Computed values

Experimentally, Sr2SiS4 (P21/m) has a band gap of 4.35 eV (monoclinic P21/m, powder, diffuse reflectance).
Task: estimate the r2SCAN0 result for Sr₂SiS₄ in P2₁/m.
Answer: calculated maximum gap around the Fermi energy 4.936 eV and calculated HOMO-LUMO energy gap ΔEHL 4.936 eV

Task: estimate the HISS result for a neutral S self-interstitial (Sᵢ) in MgGd₃AlS₇ in P6₃ (supercell of 24 atoms).
Answer: calculated maximum gap around the Fermi energy 2.953 eV, calculated HOMO-LUMO energy gap ΔEHL 2.953 eV, total spin magnetic moment of the cell 42 Bohr magnetons and largest single-site spin moment (m_max) 7.014 Bohr magnetons

Experimentally, undoped CdP2 (P43212) has a band gap of 2.06 eV (single crystal, 300 K).
Q: What does r2SCAN0 give for a Ga atom occupying a P lattice site (Ga_P) (site 2 of 2) in orthorhombic cadmium diphosphide (1 out of 16)?
A: The calculated maximum gap around the Fermi energy is 1.688 eV and the calculated HOMO-LUMO energy gap ΔEHL is 1.688 eV.

Task: estimate the WC result for the neutral Lu vacancy (V_Lu) in alpha-potassium lutetium tungstate (supercell of 48 atoms).
Answer: calculated maximum gap around the Fermi energy 2.675 eV and calculated HOMO-LUMO energy gap ΔEHL 0.000 eV

Task: estimate the HSE12 result for a neutral Al vacancy (site 2 of 2) in Mg2Al4Si5O18 in Cccm (58-atom cell).
Answer: calculated maximum gap around the Fermi energy 3.107 eV, calculated HOMO-LUMO energy gap ΔEHL 1.565 eV, total spin magnetic moment of the cell 3 Bohr magnetons and largest single-site spin moment (m_max) 0.737 Bohr magnetons

Q: What does HSE06 give for an Ir atom occupying a Rh lattice site (Ir_Rh) in Sr₃ScRhO₆ in R-3c (1 out of 4)?
A: The calculated maximum gap around the Fermi energy is 3.964 eV and the calculated HOMO-LUMO energy gap ΔEHL is 3.964 eV.

In the lab, undoped Cu2SiS3 (Cc) shows a band gap of 2.56 eV (powder).
Q: What does PBEsol give for Sb substituting for Si in monoclinic Cu2SiS3 in Cc (1 in 6)?
A: The calculated maximum gap around the Fermi energy is 1.089 eV and the calculated HOMO-LUMO energy gap ΔEHL is 0.000 eV.

In the lab, undoped Zn2Mo3O8 (polar hexagonal A2Mo3O8 (kamiokite type), P63mc) shows a band gap of 1.75 eV (single crystal, optical transmittance).
Task: estimate the HSE06 result for a vanadium atom occupying a Zn lattice site (4-fold site) in Zn₂Mo₃O₈ in P6₃mc (1 out of 4) (remark: doubtful: the moment doesn't fit the electron count, so bands are partly filled on this k-mesh).
Answer: calculated maximum gap around the Fermi energy 0.518 eV, calculated HOMO-LUMO energy gap ΔEHL 0.000 eV, total spin magnetic moment of the cell 1.125 Bohr magnetons and largest single-site spin moment (m_max) 1.781 Bohr magnetons

Task: estimate the HSE06 result for Ga6PAs4Sb in Pmm2.
Answer: calculated maximum gap around the Fermi energy 1.166 eV and calculated HOMO-LUMO energy gap ΔEHL 1.166 eV

Task: estimate the PBEsol result for CZTS in P-42c (remark: doubtful).
Answer: calculated maximum gap around the Fermi energy 0.203 eV

Task: estimate the HISS result for a Cd atom occupying a Hg lattice site (Cd_Hg) in HgP₂ in Pna2₁ (with 6.25% cadmium) (remark: doubtful: the k-points may have missed a band edge, or a crossing of bands).
Answer: calculated maximum gap around the Fermi energy 2.378 eV and calculated HOMO-LUMO energy gap ΔEHL 2.378 eV

Task: estimate the PBEsol result for a neutral Cd-on-Zn antisite in Cd2HgZnTe4 in Pmm2 (32-atom cell).
Answer: calculated maximum gap around the Fermi energy 0.328 eV and calculated HOMO-LUMO energy gap ΔEHL 0.328 eV

Task: estimate the r2SCAN result for the neutral Ge vacancy (V_Ge) in SnGe₂SiO₈ in Cmmm (supercell of 24 atoms).
Answer: calculated maximum gap around the Fermi energy 2.398 eV and calculated HOMO-LUMO energy gap ΔEHL 0.000 eV

When undoped Li2O (Fm-3m) is measured, the band gap is 8.0 eV (single crystal).
Q: What does AK13 give for a N atom occupying an O lattice site (N_O) in lithium oxide in P4₂/mnm (1 out of 8) (remark: doubtful)?
A: The calculated maximum gap around the Fermi energy is 2.930 eV.

Q: What does HSE06+D3 give for BiSb₅SeTe₈ in P1?
A: The calculated maximum gap around the Fermi energy is 0.607 eV and the calculated HOMO-LUMO energy gap ΔEHL is 0.607 eV.

Q: What does HSE06 give for the neutral Hg vacancy (V_Hg) in Hg₃S₂F₂ in I2₁3 (supercell of 28 atoms) (remark: doubtful: the cell, or its vacuum, may be too small for this result)?
A: The calculated maximum gap around the Fermi energy is 3.092 eV and the calculated HOMO-LUMO energy gap ΔEHL is 3.092 eV.